First-principles data

Ag3TiTe4 [P-43m]; Meep, on r2SCAN+rVV10; wire grid's extinction ratio at 365 nm 16.6 dB; wire grid's transmittance at 365 nm 69 %
Mg2ZrSn [P4/nmm]; r2SCAN+rVV10; density 4.90 g/cm³; energy above competing phases 134 meV/atom; cohesive energy 3.49 eV/atom; states at Fermi level 0.56 per eV per atom
PbSiO4 [P3121]; r²SCAN; volume 14.4 Å³/atom
Ag2SrSiS4 [I222]; r²SCAN; calculated band gap 1.16 eV [measured: Ag2SrSiS4 (tetragonal, I-42m): band gap 2.08 eV]
NiSbSe [P213]; r2SCAN, intrinsic part, bands filled at 300 K; spin Hall conductivity in r2SCAN 294 ħ/e S/cm; spin Hall conductivity in r2SCAN with the spin along its own flow 92 ħ/e S/cm
Mg3Mn2Co7 [R-3m]; r²SCAN; shear modulus 59 GPa; Young's modulus 153 GPa
HgMgTe2 [R3m]; HSE; calculated least direct gap 0.99 eV; density 5.77 g/cm³; energy above competing phases 8 meV/atom
VSc3C4 [Immm]; r²SCAN; largest atomic moment 1.00 μB; magnetisation 0.00 T; size of the spin polarisation at Fermi level 0.00 %; lead of parallel spins over the best other order -52 meV per magnetic atom
tetragonal ZnP2; r²SCAN; lattice thermal conductivity along a at 300 K by the Boltzmann equation in r2SCAN 20.49 W/(m K); lattice thermal conductivity along b at 300 K by the Boltzmann equation in r2SCAN 20.49 W/(m K); lattice thermal conductivity along c at 300 K by the Boltzmann equation in r2SCAN 17.91 W/(m K); free path beyond which half of the heat is carried at 300 K by the Boltzmann equation in r2SCAN 407.9 nm; mean lattice thermal conductivity with one isotope of each element at 300 K by the Boltzmann equation in r2SCAN 20.24 W/(m K); share of the heat-carrying phonons' scattering that is by four-phonon collisions at 300 K by the Boltzmann equation in r2SCAN 6.0 % [measured: thermal conductivity 14 W/(m K) (single crystal, 300 K)]
TaTiN [P4/nmm], double counting: following, bands: r2scan, kelvin: 600, wavelength: 5000; r2SCAN+DMFT at 600 K with no U on the anions; paramagnet's gap in DMFT's optics 0.0 eV; reflectance at 5000 nm by DMFT 89 %; absorption coefficient at 5000 nm by DMFT 35.6 per μm; weight of the conductivity under 0.5 eV by DMFT, as a share of the bands' 95 %; solar absorptance of a flat surface by DMFT 39.5 %; daylight transmittance of a metal's 10 nm film by DMFT 27 %
MgTl4Cl6 [Im-3m]; r2SCAN+rVV10; density 4.89 g/cm³; energy above competing phases 90 meV/atom; cohesive energy 3.15 eV/atom
CaTe [F-43m]; DD-r2SCANH with spin-orbit coupling; calculated band gap 4.53 eV [measured: CaTe (Fm-3m): optical gap 4.1 eV]
C15 Laves phase V2Ta; r²SCAN; formation energy -0.12 eV/atom
CaHf2P3 [P-3m1], (10-13) surface; r²SCAN; work function 3.16 eV
AuNi2TeO6 [P1]; r2SCAN+U; shear modulus 48 GPa; Young's modulus 129 GPa
zinc-blende GaN; HSE; lattice thermal conductivity in its best direction at 300 K by the Boltzmann equation in HSE06 226.27 W/(m K); rise in the lattice thermal conductivity in HSE06 at 300 K with one isotope of each element 43.93 %